LaGeS (P4/nmm, #129) by PET-MAD-S 1.6 (machine-learned potential) -> enthalpy of formation -1.61 eV/atom
Zn2Be3S5 (R3m, #160) by r2SCAN+rVV10 -> enthalpy of formation -1.14 eV/atom
KNa2TlCl4 (P2/m) by PBEsol -> orientationally averaged effective hole mass (harmonic average) 1.385 mₑ, shear modulus (VRH average) 10.99 GPa, Hill Young's modulus E_H 28.39 GPa, Hill-averaged Poisson ratio 0.291, polycrystalline longitudinal elastic wave velocity v_l 3.314 km s⁻¹, polycrystalline shear wave velocity 1.799 km s⁻¹
WCa3O6 (C2/m, #12), uniaxially strained by -1.5% along [100] by PET-MAD-S 1.6+D3(BJ) (machine-learned potential) -> cell volume per atom 12.8 Å³/atom [experimental value: unstrained WCa3O6 (P21/c): volume 12.91 Å³/atom (diffraction)]
ScLaPt2Al2 (P-3m1), at 4 GPa by r2SCAN+SOC -> density of states within about 0.2 eV of the Fermi energy 0.604 states/eV per atom
CdMgO2 (R3m, #160) by r2SCAN -> cell volume per atom 14.0 Å³/atom
Bi2PdBaO6 (R3, #146) by HSE06 -> computed bandgap 2.09 eV
Cd2Pb2S3Te (Pm, #6), uniaxially strained by +1.5% along [010] by SevenNet-0 (machine-learned potential) -> elastic strain energy 0.428 meV/atom, uniaxial stress (tension positive) 0.283 GPa